DFT results

chalcopyrite LiGaTe2 [I-42d], on the r2SCAN+rVV10 structure
functional: G0W0@PBE
calculated smallest valence-to-conduction band separation at the same k-point: 2.78 eV
observed: band gap = 2.41 eV

OsCa3LiO6 [R-3c]
functional: DFT (PBE)
remark: in its own antiferromagnetic order
magnetization M: 0.00 μ_B/atom

UB4 [P4/mbm]
functional: DFT-LDA
volume per atom: 9.3 Å³/atom
observed: volume = 9.97 Å³/atom (diffraction)

ZnB12O24H10 [P21/c]
functional: BEEF-vdW
formation energy from the elements: -1.89 eV per atom